Computed values

Within r²SCAN0+SOC, BaSbBiO6 [P312] is found to have a volume of 16.3 Å3/atom.
Within DFT (PBEsol), Na₃P (sodium phosphide) [No. 191] is found to have a volume of 30.3 Å3/atom. In the lab, Na3P (P63/mmc) shows a volume of 23.32 Å³/atom (165 K, diffraction).
Within TM, R-Nb2O5 [C2/m] is found to have a volume of 14.1 Å3/atom. When Nb2O5 (C2/m) is measured, the volume is 14.64 Å³/atom (diffraction).
Sn₃Ge₃SeSTe₄ [No. 8] was studied in AM05, where its volume equals 27.0 Å3/atom.
TiSe₂ (titanium diselenide) [No. 186] (under biaxial strain of +1.6% in the (0001) plane) was studied in DFT-LDA, where its volume equals 20.7 Å3/atom. As measured, unstrained TiSe2 (P-3m1) has a volume of 21.60 Å³/atom (diffraction).
FePt (iron platinum) [No. 38] was studied in r2SCAN meta-GGA, where its volume equals 14.0 Å3/atom. Measurements on FePt (P4/mmm) find a volume of 13.80 Å³/atom (diffraction).
Within optB86b-vdW, Sb2S2Se [R-3m] is found to have a volume of 25.2 Å3/atom.
Within DFT (PBEsol), K₆F₄BrCl [No. 12] is found to have a volume of 24.2 Å3/atom.
LaCoNiGa₅ [No. 44] was studied in SG4, where its volume equals 16.4 Å3/atom.
Within r2SCAN meta-GGA, Rb₂LiAlCl₆ [No. 225] is found to have a volume of 23.9 Å3/atom.
V₂Fe [No. 164] was studied in PET-OMat-S (machine-learned potential), where its volume equals 12.2 Å3/atom.
Within r2SCAN meta-GGA, SnGe₅ [No. 186] is found to have a volume of 24.8 Å3/atom.